Crystal & Space group & Case & Functional & Remark & Result & experiment \\
\hline
ScRbTe₂ & P6₃/mmc & +1.6% (0001) biaxial strain, out-of-plane dimension fixed & HSE06 & - & calculated smallest direct gap 2.370 eV & - \\
AlCdIrTi & F4̄3m & - & CAM-B3LYP & - & calculated smallest direct gap 3.625 eV & - \\
I₈BrCl₃ & P1 & - & optB86b-vdW & - & calculated smallest direct gap 1.448 eV & - \\
GaAl₆As₅Bi₂ & R3m & - & PBE0+SOC & doubtful: the k-points may have missed a band edge, or a crossing of bands & calculated smallest direct gap 0.428 eV & - \\
ordered PbSe₀.₂Te₀.₈ & R3m & - & r²SCAN+rVV10 & - & calculated smallest direct gap 1.076 eV & - \\
MgSrNH & R3m & - & DSH & - & calculated smallest direct gap 3.582 eV & - \\
MoV₂O₈ & Cmm2 & - & HSE06 & - & calculated smallest direct gap 2.663 eV & - \\
MoMgSrRaO₆ & F4̄3m & constrained to the BaSrMgMoO₆ lattice & r²SCANh & - & calculated smallest direct gap 3.377 eV & - \\
zincblende MgTe & - & uniaxial ε_[110] = +2%, ε⊥ = 0 & LDA & - & calculated smallest direct gap 2.049 eV & unstrained MgTe (F-43m): band gap 3.5 eV (quoted in the Experimental column of Table 1) \\
RbC₂O₂ & C2/m & constrained to the CsC₂O₂ lattice & HSE06 & - & calculated smallest direct gap 4.401 eV & - \\
Ti₂PbCaO₆ & Amm2 & - & r2SCAN & - & calculated smallest direct gap 2.693 eV & - \\
AgIn₄LaS₈ & R3m & - & r2SCAN & - & calculated smallest direct gap 0.405 eV & - \\
beta-BeO & - & uniaxial ε_[100] = +4.5%, ε⊥ = 0 & TASK & - & calculated smallest direct gap 9.235 eV & unstrained BeO (wurtzite, P63mc): band gap 10.6 eV \\
SiO₂ & P6₃22 & +0.8% [0001] uniaxial strain & PBEsol & - & calculated smallest direct gap 5.580 eV & unstrained SiO2 (P42/mnm): optical gap 8.75 eV (single crystal, 290 K, optical absorption threshold) \\
AgYS₂ & P4̄2₁m & constrained to the YAgSe₂ lattice & GW (G0W0 from r²SCAN) & - & calculated smallest direct gap 2.300 eV & - \\
BiSrKI₆ & P312 & - & PBEsol & - & calculated smallest direct gap 2.883 eV & - \\
HgKCsO₂ & I4mm & - & LDA (VWN) & - & calculated smallest direct gap 1.994 eV & - \\
Ca2NH & R-3m & - & GW (G0W0 from HSE06) & - & calculated smallest direct gap 3.393 eV & - \\
B1 AlN & - & uniaxial ε_[111] = +1.6%, ε⊥ = 0 & LDA & - & calculated smallest direct gap 5.697 eV & AlN (F-43m): smallest direct gap 5.93 eV (film, spectroscopic ellipsometry) \\
ScSr₂O₃H & I4mm & constrained to the Sr₂AlO₃H lattice & PBEsol & - & calculated smallest direct gap 4.124 eV & - \\
ordered Na₀.₅Li₀.₅BeSb & P3̄m1 & uniaxial ε_[112̄0] = +3.6%, ε⊥ = 0 & DD-RSH-CAM & - & calculated smallest direct gap 1.713 eV & - \\
scheelite-type WCaO₄ & - & - & HSE06 & - & calculated smallest direct gap 5.829 eV & - \\
ordered Mg₀.₅Cd₀.₅S₀.₅Se₀.₅ & Pmm2 & biaxial ε∥ = -0.8%, (010) plane & r2SCAN & - & calculated smallest direct gap 2.132 eV & - \\
Sn₄HfS₃Se₇ & P3m1 & - & HSE06+D3(BJ) & - & calculated smallest direct gap 1.514 eV & - \\
ZrAg₃Y₃Te₈ & R3̄m & constrained to the Y₃In₃ZrTe₈ lattice & LDA & - & calculated smallest direct gap 0.326 eV & - \\
NaS & C2/m & - & B1WC & - & calculated smallest direct gap 2.545 eV & - \\
TiSc₄O₈ & C2/m & biaxial ε∥ = +1.5%, (010) plane & r2SCAN & - & calculated smallest direct gap 3.379 eV & - \\
GaY₂Lu₂N₅ & R3̄m & - & HSE06 & - & calculated smallest direct gap 2.097 eV; direction-averaged hole mass mh (harmonic mean) 0.481 m0; GH 83.86 GPa; VRH Young's modulus 218.4 GPa; elastic modulus C11 324.7 GPa; elastic modulus C12 140.1 GPa & - \\
bronze-phase TiO₂ & - & under +1.5% shear between [001] and [010] & LDA+U & - & calculated smallest direct gap 3.308 eV & unstrained TiO2 (anatase, I41/amd): smallest direct gap 3.5 eV \\
AuS₂Cl & C222₁ & - & HSE06+D3 & - & calculated smallest direct gap 1.909 eV & - \\
rock-salt BaTe & Fm-3m & -0.75% biaxial strain in the (001) plane & GLLB-SC & - & calculated smallest direct gap 3.560 eV & - \\
ReNCl4 & I4 & at 4 GPa & HSE06 & - & calculated smallest direct gap 1.906 eV & - \\